Computed values

With MACE-MPA-0 (machine-learned potential), we obtain for orthorhombic ZrSi3O8 (Fmm2) a cell volume per atom of 21 Å^3/atom. Calculations on Pb3GeSn2 (Imm2) with MACE-MPA-0 (machine-learned potential) yield a cell volume per atom of 37 Å^3/atom. With PET-OMat-S (machine-learned potential), we obtain for trigonal GaAlCO (P3m1) (at 15 gigapascals) a cell volume per atom of 11 Å^3/atom. With DFT (PBEsol), we obtain for hexagonal Fe2Si (P6_3/mmc) (at 1.5 gigapascals) a cell volume per atom of 11 Å^3/atom. Calculations on tetragonal Co3Pt2Ni3 (P-4m2) with EAM (force field) yield a cell volume per atom of 12 Å^3/atom. Calculations on TiSi3Ge4 (P-43m) with SevenNet-0 (machine-learned potential) yield a cell volume per atom of 23 Å^3/atom. Calculations on cubic Hf3TiN4 (Pm-3m) with DFT (r2SCAN) yield a cell volume per atom of 11 Å^3/atom. With PET-OMat-S (machine-learned potential), we obtain for monoclinic InGaAl2O6 (Cm) (uniaxial [001] strain of +1.5%) (remark: doubtful: it relaxed to a cell whose proportions differ from the given one's by over 8%) a cell volume per atom of 11 Å^3/atom. Calculations on Zn5S4Se (I-4m2) with DFT (PBEsol) yield a cell volume per atom of 20 Å^3/atom. Calculations on cubic GeTe (Fm-3m) with WC yield a cell volume per atom of 26 Å^3/atom. Experimentally, it has a volume of 26.81 Å³/atom (diffraction). With DFT (r2SCAN), we obtain for BaSrHfZrO6 (Pmmm) a cell volume per atom of 14 Å^3/atom. Calculations on rhombohedral FeIr3Sn4 (R3) (+2.4% (0001) biaxial strain) with MACE-MPA-0 (machine-learned potential) (remark: not the ground state) yield a cell volume per atom of 18 Å^3/atom. With DFT (PBEsol), we obtain for zinc-blende ZnS (uniaxial [111] strain of -0.75%) a cell volume per atom of 19 Å^3/atom. Experiment gives unstrained ZnS (F-43m) a volume of 19.78 Å³/atom (diffraction). With DFT (PBE), we obtain for hexagonal LiBeAs (P6_3/mmc) a cell volume per atom of 16 Å^3/atom. Measurements on LiBeAs (P4/nmm) find a volume of 14.57 Å³/atom (diffraction). Calculations on LiPtF6 (R-3) (-0.75% biaxial strain in the (0001) plane) with DFT (PBE) yield a cell volume per atom of 13 Å^3/atom. With DFT (PBE), we obtain for orthorhombic PdCo3GeSi (Pmma) a cell volume per atom of 12 Å^3/atom.